Computed values

Compound, Space group, Case, Method, Result, measured
MgCoGeO4, "Imma, orthorhombic", -, PBEsol, a 5.871 Å; unit cell dimension b 5.880 Å; lattice parameter c 8.334 Å, -
BiSbTe3, P-1, -, PBE+D3(BJ), a 4.322 Å; unit cell dimension b 7.497 Å; lattice parameter c 10.46 Å, -
Sr2PdO3, -, "(001)-oriented film, ca. 13 Å thick", PBEsol, a 3.507 Å; unit cell dimension b 3.983 Å; mean nearest-neighbour (NN) spacing 2.168 Å; thickness between the outermost atoms 10.42 Å, -
WMoS2Te2, Pm, -, PBE+D3(BJ), a 6.247 Å; unit cell dimension b 3.188 Å; lattice parameter c 12.98 Å; angle between the a and c axes of the conventional cell 100.1 °, -
gallium(III) fluoride, "R-3c, rhombohedral", -, PBE, a 5.089 Å; lattice parameter c 13.38 Å; theoretical density 4.207 g cm⁻³, "a = 5.012, c = 12.99 Å (293 K, diffraction), density 4.47 g/cm³ (298 K)"
Ga2TeSe, "Cm, monoclinic", -, PBE+D3(BJ), a 10.49 Å; unit cell dimension b 3.983 Å; theoretical density 5.405 g cm⁻³; mean nearest-neighbour (NN) spacing 2.532 Å; angle between the a and c axes of the conventional cell 105.9 °, -
GeSiN2O, "Cm, monoclinic", "S_N (next to 1 Ge and 2 Si), 25% S doping", PBEsol, a 6.304 Å; unit cell dimension b 9.326 Å; lattice parameter c 5.131 Å; average distance from the dopant site to its 3 nearest neighbors 2.294 Å; volumetric strain based on volume per atom 16.16 %, -
GaSBr, -, 2D form, PBEsol, a 3.528 Å; unit cell dimension b 4.993 Å; thickness between the outermost atoms 5.584 Å, -
LiFeP, "P4/nmm, tetragonal", "Pt_Fe, on 1 of 8 sublattice sites", r2SCAN, a 3.721 Å; lattice parameter c 5.819 Å; average distance from the dopant site to its 4 nearest neighbors 2.347 Å; volumetric strain based on volume per atom 2.255 %, -
Ge2SSe, -, 2D form, PBE, a 3.845 Å; unit cell dimension b 8.646 Å; thickness between the outermost atoms 2.636 Å, -
MgSnSb2, R3m, "In substituting for Sn, 1 in 7", r2SCAN, a 4.610 Å; lattice parameter c 22.67 Å; average distance from the dopant site to its 4 nearest neighbors 2.889 Å; volumetric strain based on volume per atom -0.117 %, -
titanium orthosilicate, "Cmmm, orthorhombic", -, PBE, a 6.283 Å; unit cell dimension b 6.350 Å; lattice parameter c 2.801 Å; theoretical density 4.158 g cm⁻³; mean nearest-neighbour (NN) spacing 1.838 Å; minimum distance between any two atoms 1.818 Å, -
δ-AuSn, "P63/mmc, hexagonal", -, PBE, a 4.413 Å; lattice parameter c 5.657 Å, "a = 4.328, c = 5.523 Å (hexagonal)"
MgHgZnTe3, P3m1, -, PBEsol, a 4.486 Å; lattice parameter c 10.97 Å, -
MoRu3Cu2, P-6m2, "Au substituting for Ru (next to 3 Cu, 3 Mo and 6 Ru), 8.33% Au", r2SCAN, a 2.717 Å; lattice parameter c 12.83 Å; average distance from the dopant site to its 12 nearest neighbors 2.726 Å; volumetric strain based on volume per atom 1.091 %, -
aluminium arsenide, -, -, PBE, a 5.734 Å, "a = 5.661 Å (zincblende, 298 K)"